Calculated properties

- Sr<sub>4</sub>Cs (R-3m): rev-vdW-DF2 bulk modulus B 9 GPa
- BiSbS<sub>3</sub> (C2), (100) plane strained biaxially by +3.6%: r²SCAN average electron effective mass 0.45 mₑ
- NaCl-type CsF, (001) plane strained biaxially by +4.5%: LDA minimum optical phonon frequency ω<sub>min</sub> at the Γ point (imaginary modes negative) 76.66 cm-1, relative permittivity ε<sub>r</sub> (electronic contribution, averaged over directions) 2.444, polarization-averaged long-wavelength refractive index 1.563, double refraction (n<sub>e</sub> − n<sub>o</sub>) 0.019; vs experimental value: unstrained CsF (Fm-3m): electronic permittivity = 2.16 (293 K), refractive index = 1.48 (emission peak 390 nm)
- Sn<sub>2</sub>ZrS<sub>6</sub>, two-dimensional (2D) nanosheet, at the lattice parameters of TiSn<sub>2</sub>S<sub>6</sub>: PBEsol VBM depth below vacuum 6.39 eV
- alpha-Ti (P63/mmc): PBE density ρ 4.573 g/cm³, nearest-neighbor distance averaged over all atoms 2.878 Å, cell parameter a 2.938 Å, lattice constant c 4.650 Å, average Ti-site bond length (12 nearest neighbors) 2.908 Å; vs experimental value: density = 4.5 g/cm³ (298 K), a = 2.95, c = 4.684 Å (α, hP2, 298 K)
- CuAu-ordered GaAlN2 (P-4m2), -3% uniaxial strain along [001]: PBEsol mean lateral strain ε<sub>lat</sub> 1.098 %
- ordered In<sub>0.75</sub>Ga<sub>0.25</sub>P (Cm), (001) plane strained biaxially by -1.5%: r²SCAN average electron effective mass 0.10 mₑ
- La2ScAlO6 (R-3), +1.6% biaxial strain in the (0001) plane, other dimensions held: HSEsol calculated lowest direct band-gap energy E<sub>dir</sub> 6.096 eV
- TiZr<sub>2</sub>MoSi<sub>8</sub> (Amm2), at the lattice parameters of HfZr<sub>2</sub>TiSi<sub>8</sub>: LAK calculated band-gap energy 0.00 eV
- In8Te3Se3S2 (Pm): LDA (remark: doubtful: the gap is so narrow that the bands may be crossed or inverted) calculated lowest direct band-gap energy E<sub>dir</sub> 0.118 eV
- SrPbSnTiO6 (I-4), +1.5% biaxial strain in the (100) plane: PBE m<sub>h</sub>* (harmonic average over directions) 1.194 mₑ
- HfSn3O8 (I-42m), at 7.5 GPa: PBEsol calculated band-gap energy 2.00 eV
- NiCuSe<sub>2</sub> (P3m1), (0001) plane strained biaxially by -2%: r²SCAN calculated band-gap energy 0.00 eV
- ordered In<sub>0.5</sub>Ga<sub>0.5</sub>P<sub>0.5</sub>Sb<sub>0.5</sub> (P3m1), at the lattice parameters of InGaAsSb: PBE bulk modulus B 37 GPa
- CuLiS<sub>2</sub> (Pnnm), (010) plane strained biaxially by -4.5%: PBEsol energy relative to the unstrained structure 23.33 meV per atom, direction-averaged in-plane stress σ<sub>ip</sub> (positive for tension) -5.303 GPa
- WTe<sub>2</sub>, two-dimensional (2D) nanosheet, in-plane uniaxial ε = -0.8%, ⊥ shortest lattice translation: r2SCAN+rVV10 E<sub>vac</sub> − E<sub>CBM</sub> 3.67 eV